How well do first-principles methods describe Na2PtO3 (Fddd)?

Volume. Calculations give 11.2 Å³/atom with the RPA on the volume (on PBEsol's orbitals), 11.11 Å³/atom with DFT-r2SCAN, 11.62 Å³/atom with DFT-PBE and 11.08 Å³/atom with PET-MAD-S 1.6 (machine-learned potential). Experiment gives 11.17 Å³/atom (diffraction).